Simulation summary

Task: estimate the DD-r2SCANH result for Mg<sub>3</sub>BN<sub>3</sub> (P6<sub>3</sub>/m, hexagonal).
Answer: calculated energy gap 3.97 eV

Task: estimate the PBEsol+SOC result for NaAg<sub>2</sub>PoF (P4/mmm, tetragonal) (remark: doubtful: it includes the strain energy of another functional's geometry).
Answer: ΔE<sub>mix</sub> vs. Pm-3m Na<sub>3</sub>PoF and Pm-3m Ag<sub>3</sub>PoF -32.48 meV atom⁻¹

Q: What does MN15-L give for HgZn3Se3Te (Pmm2)?
A: The calculated lowest direct bandgap is 0.957 eV.

Task: estimate the GW (G₀W₀@HSE06) result for Rb2AuCuSe2 (C2/m).
Answer: calculated lowest direct bandgap 2.788 eV

Q: What does DFT-PBEsol give for InSiO<sub>3</sub> (P-31m, trigonal)?
A: The volume per atom is 13.6 A^3/atom.

Task: estimate the DFT-r2SCAN result for BaSrScNbO<sub>6</sub> (Cm, monoclinic) ((001) biaxial strain, ε = -0.5%) (remark: without LO-TO splitting).
Answer: highest Γ-point phonon frequency 816 cm⁻¹

Q: What does MACE-MPA-0+D3(BJ) (machine-learned potential) give for K<sub>2</sub>CaSnO<sub>4</sub> (P2/m, monoclinic)?
A: The enthalpy of formation is -2.21 eV/atom.

Task: estimate the PET-OMat-S (machine-learned potential) result for LaAuS2 (P21/m) (+3.6% uniaxial strain along [100]) (remark: doubtful).
Answer: volume per atom 32.1 A^3/atom

Task: estimate the DFT-PBEsol result for TaAlRu<sub>4</sub> (F-43m, cubic).
Answer: Poisson's ratio (Voigt–Reuss–Hill average) 0.399, v<sub>L</sub> (polycrystal) 5.444 km/s, polycrystalline transverse sound velocity 2.234 km/s and Θ<sub>D</sub> (elastic) 306.1 K

Task: estimate the DFT-r2SCAN result for CuGaC<sub>4</sub>N<sub>4</sub> (P-43m, cubic) (+1.5% axial strain in the [111] direction).
Answer: calculated energy gap 3.33 eV

Task: estimate the SevenNet-l3i5 (machine-learned potential) result for Li<sub>2</sub>BaTiO<sub>4</sub> (I-42m, tetragonal).
Answer: B<sub>0</sub> 68 GPa

Q: What does DFT-r2SCAN give for ordered TaSi<sub>0.5</sub>Ge<sub>1.5</sub> (P3m1, trigonal)?
A: The volume per atom is 23.1 A^3/atom.

Task: estimate the DFT-r2SCAN result for NbCo<sub>2</sub>Al<sub>3</sub> (P4/mmm, tetragonal).
Answer: unit-cell parameter a 2.837 Å, lattice constant c 9.698 Å, density 6.206 g/cm3, mean nearest-neighbor separation 2.511 Å and average bond length from Nb to its 12 closest atoms 2.850 Å

Task: estimate the M05 result for BaCaAg2P2 (P-3m1).
Answer: calculated lowest direct bandgap 1.860 eV

Task: estimate the DFT-HSE06 result for Ca<sub>3</sub>InO (Pm-3m, cubic) (pressurized to 6 GPa).
Answer: volume per atom 21.2 A^3/atom

Task: estimate the DFT-r2SCAN result for Pd<sub>2</sub>Ag<sub>2</sub>Al (I4/mmm, tetragonal) (shear strain of +3% between the [100] and [001] directions).
Answer: mean nearest-neighbor separation 2.672 Å, minimum first-shell distance around Pd 2.555 Å and longest Pd–X distance (X = first-shell neighbor) 3.080 Å

Q: What does DFT-r2SCAN give for Rb<sub>2</sub>NaTcO<sub>4</sub> (I-4, tetragonal)?
A: The volume per atom is 18.3 A^3/atom.

Q: What does MACE-MPA-0 (machine-learned potential) give for Nb<sub>5</sub>Cu (Cmmm, orthorhombic)?
A: The volume per atom is 17.2 A^3/atom.

Task: estimate the DFT-PBEsol result for IrSbP (P2<sub>1</sub>/c, monoclinic).
Answer: volume per atom 18.4 A^3/atom

Task: estimate the DFT-r2SCAN result for ilmenite-type MnGeO<sub>3</sub> (R-3, rhombohedral).
Answer: unit-cell parameter a 5.009 Å, lattice constant c 14.36 Å, density 5.604 g/cm3 and mean nearest-neighbor separation 1.915 Å
Experiment gives MnGeO3 (R-3) a = 5.015, c = 14.324 Å (X-ray diffraction). Experiment gives MnGeO3 (orthopyroxene (enstatite type), Pbca) a density of 4.777 g/cm³ (X-ray lattice constants).

Q: What does SCAN+rVV10 give for In<sub>5</sub>AlAs<sub>2</sub>Sb<sub>4</sub> (P3m1, trigonal) ((0001) biaxial strain, ε = +1%)?
A: The E<sub>strained</sub> − E<sub>unstrained</sub> is 1.828 meV atom⁻¹ and the ⟨σ<sub>∥</sub>⟩ (tension positive) is 1.080 GPa.

Task: estimate the DFT-HSE06 result for Zr<sub>8</sub>CN (Fm-3m, cubic).
Answer: DOS within ~0.2 eV of E<sub>F</sub> 0.821 states/eV per atom, isotropic shear modulus μ (Hill approximation) 72.42 GPa, Hill Young's modulus E<sub>H</sub> 184.6 GPa, C11 217.0 GPa, C12 96.28 GPa and C44 81.81 GPa

Task: estimate the DFT (LDA) result for SrNa<sub>6</sub>F<sub>8</sub> (R-3, rhombohedral).
Answer: calculated energy gap 5.29 eV

Task: estimate the WC result for Sc<sub>2</sub>AsTe (P6<sub>3</sub>/mmc, hexagonal).
Answer: DOS within ~0.2 eV of E<sub>F</sub> 0.543 states/eV per atom

Q: What does EAM (force field) give for MgNi<sub>5</sub> (Cmmm, orthorhombic)?
A: The volume per atom is 13.2 A^3/atom.

Q: What does DFT-r2SCAN give for Ca<sub>2</sub>LaTaO<sub>6</sub> (C2/m, monoclinic)?
A: The volume per atom is 14.3 A^3/atom.

Q: What does PET-OMat-S (machine-learned potential) give for ScIrGa<sub>2</sub> (Cmcm, orthorhombic) (pressurized to 6 GPa) (remark: without LO-TO splitting)?
A: The highest Γ-point phonon frequency is 242 cm⁻¹.

Q: What does DFT-PBEsol give for rhombohedral Bi (+3% axial strain in the [1-100] direction) (remark: doubtful: it relaxed to a cell whose proportions differ from the given one's by over 8%)?
A: The DOS within ~0.2 eV of E<sub>F</sub> is 0.092 states/eV per atom, the E<sub>strained</sub> − E<sub>unstrained</sub> is 0.475 meV atom⁻¹ and the σ (uniaxial, tension positive) is -0.353 GPa.

Q: What does mBEEF give for orthorhombic AgAlO<sub>2</sub> (+4.5% strain along [001], no Poisson relaxation)?
A: The E<sub>strained</sub> − E<sub>unstrained</sub> is 14.56 meV atom⁻¹ and the σ (uniaxial, tension positive) is 8.016 GPa.

Q: What does HSE06+D3(BJ) give for Tl2Ga2Se3Te (R3m) (+1.6% biaxial strain in the (0001) plane)?
A: The calculated energy gap is 0.32 eV.

Q: What does DFT-r2SCAN give for Cu2ScAlSe4 (copper scandium aluminum selenide) (I-42m, No. 121) (biaxial ε∥ = +1%, (001) plane)?
A: The calculated energy gap is 1.37 eV.

Q: What does DFT-HSE06 give for EuIn2O4I (P4/mmm)?
A: The lowest optical phonon frequency at Γ (imaginary shown as negative) is -63.39 cm⁻¹.